DFT results

When BN (P-6m2) ((0001) biaxial strain, ε = -3%) is calculated with HSE06@PBE, the computed band gap is 5.84 eV. In experiments on unstrained BN (P-6m2), the optical gap is 6.04 eV (deep-UV cryogenic micro-photoluminescence of the exciton).

When Al$_2$C$_2$HfZr$_3$ (P3m1) is calculated with DFT-r2SCAN, the K$_0$ is 134 GPa.

We ran PBE+D3(BJ) on cubic perovskite Br$_3$CdCs (Pm-3m) and found that its cell volume per atom is 34.1 Å^3/atom. Experimentally, it has a volume of 30.28 Å³/atom (diffraction).

We ran DFT-r2SCAN on Al$_3$Ti (I4/mmm) (lattice fixed to that of VAl$_3$) and found that its in-plane ρ$_0$ × λ (⊥ c) is 13.30 10⁻¹⁶ Ω m² and its ρ$_0$ × λ (∥ c) is 14.06 10⁻¹⁶ Ω m².

When defect chalcopyrite CdGa2Te4 (I-4) is calculated with DFT-PBEsol, the ρ$_{calc}$ is 5.763 g/cm3, the ⟨d$_{NN}$⟩ is 2.659 Å, the unit cell dimension a is 6.103 Å, the cell length c is 11.79 Å and the mean distance d$_{avg}$ of the 4 nearest atoms from the Ga site is 2.638 Å. Experimentally, it has a density of 5.77 g/cm³ (defect chalcopyrite) and a = 6.093, c = 11.81 Å (thiogallate).

When B2 AlCo (Pm-3m) (+2.25% (111) biaxial strain, out-of-plane dimension fixed) is calculated with DFT-PBEsol, the 300 K lattice-scattering resistivity in the basal plane is 4.464 μΩ·cm, the phonon-limited resistivity along the c axis at room temperature is 4.318 μΩ·cm, the λ$_e$-ph is 0.069 and the electron MFP at room temperature is 55.90 nm. In experiments on unstrained AlCo (Pm-3m), the resistivity is 14 μΩ cm (295 K). In experiments on unstrained AlCo (Pm-3m), the resistivity is 16.6 μΩ cm.

When rock salt NTi is calculated with MACE-MPA-0 (machine-learned potential), the ΔH$_f$ is -1.78 eV per atom. In experiments on it, the formation enthalpy is -337.6 kJ/mol (osbornite, 298 K).

We ran DFT-PBEsol on 2H-SZn (under 16 GPa pressure) and found that its elastic tensor component C$_{33}$ is 224.5 GPa, its elastic tensor component C$_{44}$ is 21.64 GPa, its Poisson's ratio (Voigt–Reuss–Hill average) is 0.411, its polycrystalline longitudinal elastic wave velocity v$_l$ is 6.094 km s⁻¹, its transverse elastic wave velocity in the polycrystal is 2.367 km s⁻¹ and its Θ$_D$ (elastic) is 313.3 K. In the lab, SZn (P63mc) at ambient pressure shows a C33 of 138 GPa (single crystal, ultrasonic), a C44 of 28.6 GPa and a Poisson's ratio of 0.31 (single crystal). In the lab, SZn (phase not stated) at ambient pressure shows a longitudinal speed of sound of 5.51 km/s and a Debye temperature of 315 K (calorimetric, limit T to 0 K). In the lab, SZn (sphalerite, F-43m) at ambient pressure shows a transverse speed of sound of 2.56 km/s (mean value for mineral).

We ran PBE0@PBE on ordered Mg$_{0.5}$Cd$_{0.5}$Se (R-3m) and found that its computed lowest direct bandgap is 2.301 eV.

When AlB2-type B$_2$Zr ((11-20) biaxial strain, ε = -2.4%) is calculated with PET-OMat-S (machine-learned potential), the lowest q = 0 optical phonon frequency ν$_{opt}$ (minus sign if imaginary) is 464.8 1/cm.

When WMoN2 (P-6m2) is calculated with DFT-r2SCAN, the cell volume per atom is 10.2 Å^3/atom.

When OsP2 (Immm) is calculated with DFT-r2SCAN, the ΔH$_f$ is -0.08 eV per atom. In the lab, OsP2 (Pnnm) shows a formation enthalpy of -31.5 kcal/mol (298 K).